Formula, Symmetry, System, lab value, Method, Remark, Result
lanthanum yttrium copper silicide (LaYCu2Si2), No. 164, -, -, rev-vdW-DF2, -, electronic density of states near the Fermi level (within about 0.2 eV) 0.389 states/eV per atom
CuNi3In4 intermetallic, No. 229, -, -, DFT (PBEsol), -, electronic density of states near the Fermi level (within about 0.2 eV) 0.362 states/eV per atom
LaCuIn intermetallic, No. 194, -, -, HSE06 hybrid DFT, -, electronic density of states near the Fermi level (within about 0.2 eV) 0.823 states/eV per atom; Voigt–Reuss–Hill shear modulus 26.14 GPa; modulus of elasticity (Hill average) 67.96 GPa; stiffness matrix element C11 114.3 GPa; stiffness matrix element C12 50.14 GPa; stiffness matrix element C13 39.34 GPa
InAlSb2, P2/m, -, -, PBEsol+D3, -, electronic density of states near the Fermi level (within about 0.2 eV) 0.511 states/eV per atom; ⟨vF⟩ 8.047 10⁵ m/s
TiIrCu2, P4/mmm, -, -, r2SCAN meta-GGA, -, electronic density of states near the Fermi level (within about 0.2 eV) 0.843 states/eV per atom; ⟨vF⟩ 2.750 10⁵ m/s; Drude plasma energy ħω_p averaged over directions 4.028 eV; basal-plane Drude plasma energy ħω_p 4.502 eV; c-axis unscreened plasma energy 2.854 eV; direction-averaged ρλ 10.39 10⁻¹⁶ Ω m²
magnesium tantalum antimonide (MgTaSb), No. 129, -, -, WC, -, electronic density of states near the Fermi level (within about 0.2 eV) 0.755 states/eV per atom
Ga2InNSb2, No. 44, -, -, DFT-LDA, -, electronic density of states near the Fermi level (within about 0.2 eV) 0.087 states/eV per atom
Rh3Ag intermetallic, No. 65, -, -, HISS, -, electronic density of states near the Fermi level (within about 0.2 eV) 0.789 states/eV per atom; ⟨vF⟩ 5.433 10⁵ m/s
Au3CuAg2 intermetallic, No. 12, [010] axis strained uniaxially by -1.5%, -, MGGAC, -, electronic density of states near the Fermi level (within about 0.2 eV) 0.248 states/eV per atom
Au2Pt, Immm, on the lattice of Rh2Pt, -, r2SCAN+D3(BJ)-ATM, -, electronic density of states near the Fermi level (within about 0.2 eV) 0.315 states/eV per atom; ⟨vF⟩ 9.816 10⁵ m/s; Drude plasma energy ħω_p averaged over directions 7.937 eV; direction-averaged ρλ 8.451 10⁻¹⁶ Ω m²
barium iridium zinc nitride (Ba2IrZnN), No. 123, -, -, N12, -, electronic density of states near the Fermi level (within about 0.2 eV) 0.467 states/eV per atom
indium telluride (In2Te), No. 63, "(100) biaxial strain, ε = +1%", -, vdW-DF-cx, -, electronic density of states near the Fermi level (within about 0.2 eV) 0.413 states/eV per atom; ΔE vs. the undeformed cell 1.074 meV atom⁻¹; average in-plane stress (tensile positive) 0.518 GPa
NbRuNiAl intermetallic, No. 119, pressure: 2 GPa, -, DFT (PBEsol), -, electronic density of states near the Fermi level (within about 0.2 eV) 0.659 states/eV per atom; ⟨vF⟩ 2.337 10⁵ m/s
Al5N2AsSb2, No. 160, -, -, HSE06 hybrid DFT, doubtful: it relaxed to a cell whose proportions differ from the given one's by over 8%, electronic density of states near the Fermi level (within about 0.2 eV) 0.154 states/eV per atom
mercury cadmium tin telluride (HgCd2Sn2Te5), No. 44, lattice fixed to that of HgPb2Sn2Te5, -, HISS, doubtful: this method may have relaxed the cell to another structure than the given one, electronic density of states near the Fermi level (within about 0.2 eV) 0.184 states/eV per atom
Co2HfGa intermetallic, No. 123, "(001) biaxial strain, ε = +1.5%", -, WC, -, electronic density of states near the Fermi level (within about 0.2 eV) 0.897 states/eV per atom; ⟨vF⟩ 2.433 10⁵ m/s
PdNiGe, P4/nmm, "+1% uniaxial strain along [001], other dimensions held", -, DFT (PBEsol), -, electronic density of states near the Fermi level (within about 0.2 eV) 0.175 states/eV per atom; Drude plasma energy ħω_p averaged over directions 3.268 eV; basal-plane Drude plasma energy ħω_p 3.309 eV; c-axis unscreened plasma energy 3.184 eV; direction-averaged ρλ 28.43 10⁻¹⁶ Ω m²; ρ0λ within the basal plane 26.73 10⁻¹⁶ Ω m²
Si2Al3, No. 166, lattice fixed to that of Ga2Al3, -, r2SCAN meta-GGA, -, electronic density of states near the Fermi level (within about 0.2 eV) 0.391 states/eV per atom; Drude plasma energy ħω_p averaged over directions 11.91 eV; basal-plane Drude plasma energy ħω_p 12.05 eV; c-axis unscreened plasma energy 11.62 eV; direction-averaged ρλ 5.351 10⁻¹⁶ Ω m²; ρ0λ within the basal plane 5.293 10⁻¹⁶ Ω m²
Pd3Zn intermetallic, No. 221, -, -, r2SCAN+rVV10, -, electronic density of states near the Fermi level (within about 0.2 eV) 0.993 states/eV per atom; ⟨vF⟩ 3.717 10⁵ m/s
Ta3Zr3CN2, P3m1, -, -, HSE12+SOC, -, electronic density of states near the Fermi level (within about 0.2 eV) 0.238 states/eV per atom
γ′-Ni3Al, Pm-3m, +1.6% biaxial strain in the (001) plane, "unstrained Ni3Al (cubic Cu3Au type (L1_2), Pm-3m): ordered moment = 0.075 μB (for Ni, magnetisation)", WC, -, electronic density of states near the Fermi level (within about 0.2 eV) 1.095 states/eV per atom; ⟨vF⟩ 2.141 10⁵ m/s; spin polarisation near the Fermi level -17.60 %; maximum local spin moment 0.144 μB
V3W5 intermetallic, No. 229, -, -, optB86b-vdW, -, electronic density of states near the Fermi level (within about 0.2 eV) 0.541 states/eV per atom
RuCuIn intermetallic, No. 129, -, -, HSE06 hybrid DFT, -, electronic density of states near the Fermi level (within about 0.2 eV) 0.418 states/eV per atom
Pt5Cd intermetallic, No. 12, lattice fixed to that of Pt5Zn, -, HSE06 hybrid DFT, -, electronic density of states near the Fermi level (within about 0.2 eV) 0.684 states/eV per atom
Cu2Sn3, P-3m1, -, -, HSE06 hybrid DFT, -, electronic density of states near the Fermi level (within about 0.2 eV) 0.364 states/eV per atom
barium iron antimonide (BaFe2Sb2), No. 139, -, -, HSE06 hybrid DFT, not the ground state, electronic density of states near the Fermi level (within about 0.2 eV) 0.362 states/eV per atom; spin polarisation near the Fermi level -11.72 %; maximum local spin moment 3.075 μB
MgYAu2Hg2 intermetallic, No. 164, -, -, DFT (PBEsol), -, electronic density of states near the Fermi level (within about 0.2 eV) 0.465 states/eV per atom; Voigt–Reuss–Hill shear modulus 17.59 GPa; modulus of elasticity (Hill average) 49.50 GPa; stiffness matrix element C11 151.4 GPa; stiffness matrix element C12 121.3 GPa; stiffness matrix element C13 48.02 GPa
TaZnAl2 intermetallic, No. 123, -, -, MS1, -, electronic density of states near the Fermi level (within about 0.2 eV) 0.433 states/eV per atom; ⟨vF⟩ 6.253 10⁵ m/s
MgHf3N4, Pm-3m, -, -, vdW-DF3-opt1, -, electronic density of states near the Fermi level (within about 0.2 eV) 0.150 states/eV per atom
Nb4V2CN, No. 164, -, -, DFT (PBEsol), -, electronic density of states near the Fermi level (within about 0.2 eV) 1.124 states/eV per atom; spin polarisation near the Fermi level -0.92 %; maximum local spin moment 0.543 μB
ScPt6Cu intermetallic, No. 123, -, -, DFT (PBEsol), -, electronic density of states near the Fermi level (within about 0.2 eV) 0.909 states/eV per atom; Voigt–Reuss–Hill shear modulus 96.87 GPa; modulus of elasticity (Hill average) 256.2 GPa; stiffness matrix element C11 332.2 GPa; stiffness matrix element C12 195.3 GPa; stiffness matrix element C13 193.9 GPa
barium ruthenium zinc germanide (BaRuZnGe2), No. 119, -, -, DFT-LDA, -, electronic density of states near the Fermi level (within about 0.2 eV) 0.586 states/eV per atom